Calculated properties

compound; symmetry; case; theory; remark; result; experimental value
Al5NbTi6; P2/m; at 16 GPa; r2SCAN; -; volume 15 Å³/atom; -
AsS; C2/c; at 6 GPa; rev-vdW-DF2; -; volume 20 Å³/atom; AsS (C2/c) at ambient pressure: volume 25.07 Å³/atom (diffraction)
InGa2Te4; Pm; -; SCAN+rVV10; doubtful: it includes the strain energy of another functional's geometry; heat of formation -0.2 eV/atom; -
Rb2MgGeS4; I-42m; -; PET-MAD-S 1.6 (machine-learned potential); -; "arithmetic mean of the Voigt and Reuss shear moduli 15.49 GPa; VRH-averaged elastic modulus E 39.05 GPa; C11 50.37 GPa; C12 11.04 GPa; C13 9.12 GPa; C33 93.24 GPa"; -